First-principles data

PBE+D3(BJ) predicts that a sheet of MnBi2Te4 (R-3m) (1 layer) has an EA of 4.07 eV.
revPBE+D3(BJ) gives a neutral Se monovacancy in a sheet of gallium selenide (GaSe) (simulation box of 36 atoms) an EA of 4.22 eV.
GGA-PBE predicts that a (100)-oriented surface of In2SeS (Pmn2_1) (6.1 Å slab) has an EA of 4.61 eV.
GGA-PBE predicts that a (11-20)-oriented surface of lithium gallium selenide (LiGaSe2) (R3m) (12.2 Å slab) has an EA of 4.63 eV.
DFT-LDA predicts that a (100)-oriented surface of NbTaO5 (Pmn2_1) (9.5 Å slab) has an EA of 4.39 eV.
HSE06@PBE gives the (11-20) surface of MgCdTe2 (P3m1) (9.2 Å film) an EA of 3.34 eV.
DFT-LDA predicts that a sheet of Ge2SSe (Pmc21) (4 layers) (remark: doubtful) has an EA of 3.78 eV.
r2SCAN+rVV10 predicts that a two-dimensional structure of Bi2BrI5 (Cm) (thickness of 2 layers) (remark: doubtful) has an EA of 4.10 eV.
PW91 predicts that a two-dimensional structure of germanium monosulfide (GeS) (remark: doubtful: it relaxed to a cell whose proportions differ from the given one's by over 8%) has an EA of 3.38 eV.
r²SCAN gives a (110)-oriented surface of lithium iodide (LiI) (Fm-3m) (10.6 Å slab) an EA of 1.79 eV. As measured, LiI (Fm-3m) has an electron affinity of 1.4 eV.
r²SCAN predicts that a two-dimensional structure of GeSb2Se4 (remark: doubtful) has an EA of 5.55 eV.
GGA-PBEsol gives a two-dimensional structure of SnGeS3 (P2_1/c) (thickness 1 layer) an EA of 3.75 eV.
GGA-PBE gives the (10-10) surface of InAlO3 (P63/mmc) (11.3 Å film) an EA of 4.32 eV.
HSE06@PBE gives a (110)-oriented surface of orthorhombic tridymite (silica) (C222_1) (4.4 Å slab) an EA of 2.29 eV. Measurements on SiO2 (amorphous) find an electron affinity of 0.9 eV (298 K).
HSE06@PBE gives a two-dimensional structure of orthorhombic germanium selenide (thickness of 2 layers) an EA of 3.32 eV. In the lab, GeSe (Pnma) shows an electron affinity of 4.27 eV (ionisation energy less the band gap).
RPBE+D3 predicts that a (11-20)-oriented surface of Al3P2As (P3m1) (5.9 Å slab) has an EA of 5.00 eV.
HSE predicts that a (010)-oriented surface of CsNC (Amm2) (11.5 Å slab) has an EA of 0.83 eV.
GGA-PBEsol predicts that a (11-20)-oriented surface of Ga2NAs (R3m) (3.6 Å slab) has an EA of 4.01 eV.
HSE06@PBE predicts that a two-dimensional structure of indium monotelluride (InTe) (P-6m2) (thickness of 3 layers) has an EA of 3.88 eV.
PBE+D3(BJ) gives a (11-20)-oriented surface of BeCdSeTe (P3m1) (12.5 Å slab) an EA of 3.78 eV.
GGA-PBEsol predicts that a (11-20)-oriented surface of GaInAsSb (P3m1) (8.5 Å slab) has an EA of 3.72 eV.
PBE0@PBE gives a (110)-oriented surface of cadmium telluride (CdTe) (14.0 Å slab) an EA of 3.64 eV. Experiment gives CdTe (zinc blende, F-43m) an electron affinity of 4.3 eV.
HSE06@PBE predicts that a (11-20)-oriented surface of magnesium germanium nitride (MgGeN2) (R3m) (9.6 Å slab) has an EA of 3.83 eV.
GGA-PBEsol gives the (110) surface of zinc-blende GaN (F-43m) (4.9 Å film) an EA of 4.33 eV. Experimentally, GaN (P63mc) has an electron affinity of 4 eV.